| Formula | Space group | Case | Theory | Remark | Ionization potential [eV] | lab value |
|---|---|---|---|---|---|---|
| (001)-oriented rock-salt silver monochloride surface | Fm-3m, No. 225 | 10.9 Å thin film | PBE0@PBE | - | 7.13 | AgCl (Fm-3m): ionisation energy = 7.55 eV (UPS) |
| monoclinic ZrSeTe | P2<sub>1</sub>/m, No. 11 | isolated sheet, 2-layer-thick film | r2SCAN+D3(BJ) | - | 5.11 | - |
| (100)-oriented orthorhombic BaSrCdAs<sub>2</sub> surface | Cmc2<sub>1</sub>, No. 36 | 9.0 Å thin film | GGA-PBEsol | - | 3.70 | - |
| AlPSiS | - | isolated sheet | vdW-DF-cx | doubtful | 6.32 | - |
| (001)-oriented tetragonal ordered Ge<sub>0.5</sub>Si<sub>0.5</sub>O<sub>2</sub> surface | P-42<sub>1</sub>m, No. 113 | 5.6 Å thin film | revTPSS | - | 8.03 | - |
| Ge2Si | P-3m1 | (10-10) surface, 10.3 Å film, hydrogen-capped | HSE | - | 4.92 | - |
| (100)-oriented orthorhombic Sr<sub>2</sub>ZnPAs surface | Cmc2<sub>1</sub>, No. 36 | 6.3 Å thin film | optB88-vdW | - | 3.81 | - |
| (010)-oriented orthorhombic barium magnesium tetrafluoride surface | Cmc2<sub>1</sub>, No. 36 | 21.9 Å thin film | DFT-LDA | - | 8.21 | - |
| (110)-oriented cubic barium calcium tungsten oxide surface | Fm-3m, No. 225 | 8.9 Å thin film | r²SCAN | - | 5.44 | - |
| rhombohedral NdOF | R-3m | (0001) surface, 6.5 Å film | r2SCAN+SOC | - | 5.17 | - |
| RbHgBr3 | C2/m | (001) surface, 10.2 Å film | r²SCAN | - | 6.65 | - |
| (100)-oriented orthorhombic CdHg<sub>4</sub>STe<sub>4</sub> surface | Imm2, No. 44 | 6.8 Å thin film | GGA-PBEsol | - | 5.06 | - |
| InAlCl6 | C2 | sheet, 4 layers | r2SCAN+D3(BJ) | - | 8.25 | - |
| BaOsF6 | R-3 | (11-20) surface, 3.7 Å film | r2SCAN+D3(BJ)-ATM | - | 5.33 | - |
| SrCaMgAsSb | Cmc21 | (110) surface, 8.7 Å film | DFT-LDA | - | 2.87 | - |
| (010)-oriented monoclinic HfPdSi surface | P2<sub>1</sub>/m, No. 11 | 3.9 Å thin film | HSE | - | 4.73 | - |
| (001)-oriented monoclinic Ba<sub>2</sub>NbN<sub>3</sub> surface | C2/c, No. 15 | 13.1 Å thin film | r²SCAN | - | 3.66 | - |
| (110)-oriented tetragonal Cd<sub>2</sub>OSe surface | I-42d, No. 122 | 5.9 Å thin film | HSE | - | 6.17 | - |
| Sr2PtH6 | Cmce | (110) surface, 5.1 Å film | r²SCAN | - | 4.46 | - |
| hexagonal zirconium(IV) selenide | P6<sub>3</sub>mc, No. 186 | isolated sheet, 2-layer-thick film | HSE06+D3 | - | 6.18 | ZrSe2 (P-3m1): ionisation energy = 6.12 eV (single crystal, (001) face, photoemission) |
| (100)-oriented monoclinic MgCdZn<sub>4</sub>O<sub>6</sub> surface | C2/m, No. 12 | 13.0 Å thin film | GGA-PBEsol | - | 5.50 | - |
| monoclinic HgPtCl<sub>6</sub> | C2/m, No. 12 | isolated sheet, 1L nanosheet | SCAN+rVV10 | - | 6.95 | - |
| PbMn<sub>2</sub>Br<sub>6</sub> | - | I-on-Br substitution (I<sub>Br</sub>) (next to 3 Mn) in a sheet, site fraction 1/18 | r²SCAN | - | 6.58 | - |
| (010)-oriented monoclinic AcLaS<sub>4</sub> surface | Cm, No. 8 | 10.3 Å thin film | HSE | - | 5.31 | - |